compound & symmetry & system & expt. & functional & remark & result \\
\hline
InO$_{4}$ScZn & #160 & Cl incorporated on the O sublattice (next to 1 Sc and 3 Zn), 1 in every 16 substituted & - & GGA-PBEsol & - & lattice constant a 3.428 Å; lattice constant c 27.26 Å; mean distance from the doped site to its 4 nearest neighbours 2.446 Å; change in volume per atom 4.782 % \\
Ge$_{3}$Si$_{2}$Sn & #156 & - & - & GGA-PBEsol & doubtful & density of states within about 0.2 eV of the Fermi level 0.058 states/eV per atom \\
MoSSe & #2 & - & MoSSe (P3m1): optical gap 1.78 eV (film, 1 layer, 0 K, photoluminescence of the neutral exciton) & vdW-DF-cx & - & theoretical widest gap near the Fermi level 0.767 eV; theoretical gap between filled and empty levels 0.767 eV \\
In2AsSb & Pmn21 & (100) surface, 4.5 Å film & - & GGA-PBE & - & electron affinity 3.73 eV \\